tetragonal sodium tantalate [P4/mbm] by DFT (r2SCAN) -> ΔH<sub>f</sub> -2.90 eV atom⁻¹ [experiment: NaTaO3 (orthorhombic perovskite, Pnma): formation enthalpy = -1378 kJ/mol, or -2.856 eV/atom (powder, 298 K, oxide melt solution calorimetry with thermochemical cycle)]
Ca<sub>3</sub>Zn<sub>2</sub>Ge<sub>3</sub> [Cmcm] by DFT (r2SCAN) -> ΔH<sub>f</sub> -0.61 eV atom⁻¹
LaCCl [C2/m] by r²SCAN+rVV10 -> ΔH<sub>f</sub> -1.54 eV atom⁻¹
spinel CdAl2O4 [Fd-3m] by DFT (r2SCAN) -> ΔH<sub>f</sub> -2.69 eV atom⁻¹ [experiment: formation enthalpy = -1917 kJ/mol (298 K, Kubaschewski's thermochemical tables)]
CuSi<sub>2</sub>P<sub>3</sub> [Cc] by DFT (r2SCAN) -> ΔH<sub>f</sub> -0.28 eV atom⁻¹
Nb<sub>2</sub>AlB<sub>6</sub> [P6/mmm] by DFT (r2SCAN) -> ΔH<sub>f</sub> -0.51 eV atom⁻¹
CoIn4 [Im-3m] by DFT (r2SCAN) -> ΔH<sub>f</sub> 0.01 eV atom⁻¹
Cd3MnS4 [P-43m] by hybrid DFT (HSE06) -> ΔH<sub>f</sub> -0.88 eV atom⁻¹
biphosphammite (ammonium dihydrogen phosphate) by DFT (r2SCAN) -> ΔH<sub>f</sub> -1.26 eV atom⁻¹ [experiment: formation enthalpy = -345.38 kcal/mol (298 K)]
Zn<sub>2</sub>GeSiAs<sub>4</sub> [I-4] by DFT (r2SCAN) -> ΔH<sub>f</sub> -0.25 eV atom⁻¹
VCrGeC [P-3m1] by DFT (r2SCAN) -> ΔH<sub>f</sub> -0.30 eV atom⁻¹
TiW<sub>7</sub> [P4/mmm] by DFT (r2SCAN) -> ΔH<sub>f</sub> -0.07 eV atom⁻¹
Eu<sub>3</sub>CdO [Pm-3m] by DFT (r2SCAN) -> ΔH<sub>f</sub> -1.37 eV atom⁻¹
cubic double perovskite strontium aluminum niobate by DFT (r2SCAN) -> ΔH<sub>f</sub> -3.29 eV atom⁻¹
Bi6WO12 [R-3] by r²SCAN+rVV10 -> ΔH<sub>f</sub> -1.59 eV atom⁻¹
Mo2GaC MAX phase [P63/mmc] by DFT (r2SCAN) -> ΔH<sub>f</sub> -0.13 eV atom⁻¹